First-principles data

crystal  space group  system  functional  remark  result  experiment
Fe$_3$Co$_3$Ni$_2$  P2/m  SL with (m, n) = (1, 1)  PET-OMat-S (machine-learned potential)  -  formation energy per atom 0.00 eV per atom  -
Ti$_2$GaO  P6$_3$/mmc  -  SevenNet-0 (machine-learned potential)  -  isotropic shear modulus μ (Hill approximation) 45.20 GPa; E$_{VRH}$ 121.6 GPa; elastic constant C$_{11}$ 180.7 GPa; elastic constant C$_{12}$ 99.27 GPa; elastic constant C$_{13}$ 106.0 GPa; elastic constant C$_{33}$ 196.0 GPa  -
hexagonal LuScH2Br4  P-6m2  (1,1) superlattice  r2SCAN+D3(BJ)  -  volumetric mass density 5.582 g/cm3; average nearest-neighbor distance ⟨d$_{NN}$⟩ 2.464 angstrom; cell parameter a 3.656 angstrom; length of lattice vector c 13.91 angstrom; mean separation ⟨d⟩ between lutetium and its 3 closest neighbors 2.111 angstrom; mean separation ⟨d⟩ between scandium and its 3 closest neighbors 2.111 angstrom  -
1T-niobium(IV) sulfide  -  -  HSE06+D3(BJ)  -  DOS within ~0.4 eV of E$_F$ 0.431 states/eV per atom  -
Ti$_6$AgAu  F4$_1$32  SL with (m, n) = (2, 2)  r2SCAN  -  mean atomic volume 16.6 Å3/atom  -
LaGaTeSe  Pm  SL with (m, n) = (4, 4)  LDA+SOC  -  calculated VBM–CBM gap 1.22 eV  -
La$_2$CoNiCu$_2$Si$_4$  P2$_1$/m  SL with (m, n) = (2, 2)  r2SCAN  -  formation energy per atom -0.65 eV per atom  -
VMn2  I4/mmm  -  r2SCAN  -  mean atomic volume 11.3 Å3/atom  -
cubic Pt$_3$Al  -  -  optPBE-vdW  -  DOS within ~0.4 eV of E$_F$ 0.597 states/eV per atom  -
BaNiS$_3$  P6$_3$/mmc  -  HSE06  doubtful  calculated VBM–CBM gap 0.68 eV  -
Ti$_2$Fe$_4$AlGa  Pmma  SL with (m, n) = (2, 2)  PBEsol  -  mean atomic volume 12.0 Å3/atom  -
LiIr2Si  Fm-3m  -  r2SCAN  -  mean atomic volume 12.0 Å3/atom  -
AuCuCoSn  Pmmm  -  LDA  -  DOS within ~0.4 eV of E$_F$ 0.665 states/eV per atom  -
LuScSe$_4$  P4mm  SL with (m, n) = (1, 1)  r2SCAN  -  formation energy per atom -1.54 eV per atom  -
TiRh3  Pm-3m  -  r2SCAN  -  DOS within ~0.4 eV of E$_F$ 0.846 states/eV per atom  -
CaCuBi  F-43m  -  r2SCAN  -  formation energy per atom -0.56 eV per atom  -
GdCu$_2$  Imma  -  MS-PBEl  -  net magnetic moment μ 2.47 μB/atom  -
Mg$_4$NiPdAl$_2$  P-6m2  SL with (m, n) = (1, 1)  MACE-MPA-0 (machine-learned potential)  -  bulk modulus 73 GPa  -
MnFeCo$_6$Ga$_4$  Cmmm  SL with (m, n) = (1, 1)  LDA (VWN)  -  calculated VBM–CBM gap 0.00 eV  -
Cu$_3$FeS$_4$  P-43m  -  LDA  -  DOS within ~0.4 eV of E$_F$ 0.523 states/eV per atom; spin polarization near the Fermi level 46.12 %; max. atomic spin moment m$_s$ 2.253 μ_B; magnetocrystalline anisotropy energy E$_{MCA}$ (positive favors an easy axis) 0.000 meV per atom; magnetocrystalline anisotropy energy per unit volume (positive values favor an easy axis) 0.000 MJ/m³; orbital contribution to the magnetic moment of the most magnetic element 0.002 μ_B  -
Hf4WRu  P4/mmm  -  r2SCAN  -  volumetric mass density 14.52 g/cm3; average nearest-neighbor distance ⟨d$_{NN}$⟩ 2.822 angstrom; cell parameter a 3.312 angstrom; length of lattice vector c 10.41 angstrom; mean separation ⟨d⟩ between hafnium and its 14 closest neighbors 3.128 angstrom  -
cerium disulfide  Fm-3m  -  PBEsol  -  mean atomic volume 22.5 Å3/atom  CeS2 (Pnma): volume = 22.42 Å³/atom (diffraction)
Zr$_2$SnPt  C2/m  SL with (m, n) = (4, 4)  PBEsol  -  volumetric mass density 9.975 g/cm3; average nearest-neighbor distance ⟨d$_{NN}$⟩ 2.770 angstrom; cell parameter a 10.54 angstrom; b 3.768 angstrom; length of lattice vector c 16.65 angstrom; ∠(a, c) of the conventional cell 91.61 deg  -
K2TaNbO6  R3m  2 + 2 superlattice  PBEsol  -  mean atomic volume 12.7 Å3/atom  -
titanium tin carbide MAX phase  -  -  LDA  doubtful: it includes the strain energy of another functional's geometry  formation energy per atom -0.82 eV per atom  -
Mn$_2$AlGa  P4/mmm  -  LDA  -  net magnetic moment μ 1.22 μB/atom  -
CoPtCu  C2/m  -  MACE-MPA-0 (machine-learned potential)  -  mean atomic volume 13.1 Å3/atom  -
NiPtGe4  P2/m  1 + 1 superlattice  r2SCAN  -  volumetric mass density 9.132 g/cm3; average nearest-neighbor distance ⟨d$_{NN}$⟩ 2.412 angstrom; cell parameter a 5.708 angstrom; b 2.871 angstrom; length of lattice vector c 6.039 angstrom; ∠(a, c) of the conventional cell 90.23 deg  -
Ge2AsP  Amm2  1 + 1 superlattice  WC  -  mean atomic volume 18.9 Å3/atom  -
MoCr$_5$Al$_2$  P-4m2  -  r2SCAN  -  DOS within ~0.4 eV of E$_F$ 0.628 states/eV per atom  -
NiAs-type IrSn  -  -  PBEsol  -  reflectivity at 589 nm 58.59 %; n at 589 nm 2.165; extinction coefficient κ (λ = 589 nm) 3.301; n at 193 nm 1.474; extinction coefficient κ (λ = 193 nm) 2.394  -
TaNbCo$_8$Cu$_2$  P-4m2  SL with (m, n) = (1, 1)  WC  -  formation energy per atom -0.09 eV per atom  -